compound; symmetry; case; functional; remark; result; experimental value
anatase HfO2; I41/amd; -2% biaxial strain in the (001) plane; PBE0@PBE; -; calculated direct gap Eg,dir 7.486 eV; unstrained HfO2 (phase not stated): smallest direct gap = 5.9 eV
L21 SnCo2Ti; -; P = 4.5 GPa; PBEsol; doubtful: the average over energy may be far from the value at the Fermi level itself, and can even change the other way; spin polarisation in the vicinity of the Fermi level 46.76 %; -
MoWS4; -; 2D slab, in the unit cell of WMoSe4; revPBE; -; CBM depth below vacuum 4.73 eV; -
AlGa2N3; Cm, no. 8; biaxially strained by -0.75% in the (001) plane; MACE-MPA-0 (machine-learned potential); -; "strain energy Es 1.299 meV per atom; mean in-plane stress (negative in compression) -2.466 GPa"; -
MgIr2O4; Fd-3m; -; PBE; -; electron band mass 0.54 m₀; -
Ga2AlYN4; Pm, no. 6; -; PW91; -; E_f -0.89 eV/atom; -
TaHfSi2; R-3m, no. 166; -; PET-OMat-S (machine-learned potential); -; bulk modulus 143 GPa; -
BiAl2Se4; P4/nnc, no. 126; -; PBEsol; doubtful; mh* (harmonic average over directions) 0.748 m₀; -
BiInNi4; P-6m2, no. 187; -; PBEsol; -; E_f 0.05 eV/atom; -
Ga2Au; P4/mmm, no. 123; -; PET-OMat-S (machine-learned potential); -; frequency of the lowest Γ-point optical mode (negative values denote imaginary frequencies) 50.76 cm^-1; -
CoCl2; -; 2D slab, +0.5% in-plane uniaxial strain perpendicular to the shortest lattice vector; PBE; -; magnetic moment per atom 1.00 μB/atom; -
Ni5Pt4Fe2Mn; Pmm2, no. 25; -; PET-OMat-S (machine-learned potential); -; "VRH shear modulus G 94.82 GPa; isotropic Young's modulus in the Voigt–Reuss–Hill (VRH) scheme 241.3 GPa; isotropic Poisson ratio (VRH) 0.273; polycrystalline longitudinal sound velocity 4.748 km s⁻¹; transverse elastic wave velocity in the polycrystal 2.655 km s⁻¹; Debye characteristic temperature from elastic data 376.6 K"; -
CdCa3O4; P4/mmm, no. 123; -; PBEsol; -; volume 13.4 Å³/atom; -
GaIn5P2Sb4; Cm, no. 8; biaxially strained by -1% in the (001) plane; PBE; -; volume 31.5 Å³/atom; -
SnGe2Se3; P-3m1, no. 164; -; AM05; -; volume 23.1 Å³/atom; -
ScAlP2; P3m1; -; HSE06; -; calculated VBM–CBM gap 2.51 eV; -
CrPCl; P-6m2, no. 187; -; r2SCAN+rVV10; -; magnetic moment per atom 1.00 μB/atom; -
Zr5AsPTe4; R3m, no. 160; -; PBE+D3(BJ); -; volume 23.0 Å³/atom; -
rock-salt LaN; -; -1.2% [001] uniaxial strain; LDA; -; volume 17.7 Å³/atom; unstrained LaN (Fm-3m): volume = 18.30 Å³/atom (diffraction)
InScSi2O7; C2, no. 5; +0.75% shear, axes [010] and [001]; PBEsol; -; "nearest-neighbor distance averaged over all atoms 1.719 Å; min. O–1NN distance 1.621 Å; first-shell O bond distance (max.) 1.648 Å"; -
Sc2LaN3; P-3m1, no. 164; -; PBEsol; -; "lattice parameter a 3.321 Å; c-axis length 8.299 Å; crystal density 5.675 g/cc; nearest-neighbor distance averaged over all atoms 2.330 Å"; -
Ga2TeSe; R3m, no. 160; biaxially strained by -1% in the (0001) plane; MACE-MPA-0+D3(BJ) (machine-learned potential); without LO-TO splitting; highest Γ-point phonon frequency 269 cm^-1; -
Hf2BiKO6; Pmm2, no. 25; -3% [010] uniaxial strain; SCAN; doubtful; mh* (harmonic average over directions) 1.717 m₀; -
3R-MoS2; R3m; at 2 GPa; GW (G₀W₀@PBE); -; calculated VBM–CBM gap 0.98 eV; -